Comparing methods with experiment: band gap

tongbaite (Cr3C2): calculated: DFT-r2SCAN 0.00 eV; DFT-HSE06 0.00 eV; DFT-PBEsol 0.00 eV; DFT (LDA) 0.00 eV; DFT-PBE 0.00 eV | experiment: 0 eV (metallic, no gap)
wurtzstannite Cu2HgGeS4: calculated: CAM-B3LYP 4.03 eV; DFT-r2SCAN 0.36 eV; GLLB-SC 1.08 eV; DFT (LDA) 0.24 eV; mBJ 0.63 eV | experiment: 1.6 eV (high-temperature orthorhombic)
TeO3 (R-3c): calculated: DFT-PBEsol 1.36 eV; DFT-PBE 1.16 eV; mBJ 2.67 eV; DFT-r2SCAN 1.96 eV; DFT-HSE06 2.93 eV | experiment: 3.25 eV (VF3-type rhombohedral (phase I, beta-TeO3), powder); 3.1 eV (reanalysis of a published diffuse reflectance spectrum)
TmNi2B2C (I4/mmm): calculated: DFT-PBE 0.00 eV | experiment: 0 eV (a metal, no gap)